Computed values

formula & space group & case & experiment & method & result \\
\hline
hexagonal zinc polonide (ZnPo) & P6$_3$mc, no. 186 & under biaxial strain of +2% in the (0001) plane & - & DFT-LDA & strain-induced change in total energy 6.955 meV/atom; avg. in-plane stress (+ = tension) 1.761 GPa \\
SnTe & F-43m & - & SnTe (Fm-3m): volume = 31.11 Å³/atom (diffraction) & r²SCAN & average volume per atom 46 Å^3/atom \\
Mo2CrNbN4 & P-3m1 & - & - & TM & density of states within about 0.2 eV of the Fermi energy 0.451 states/eV per atom \\
rhombohedral Lu$_6$MoO$_{12}$ & R$\bar{3}$, no. 148 & in the Sc$_6$MoO$_{12}$ lattice & - & HSE & computed electronic band gap 3.4 eV \\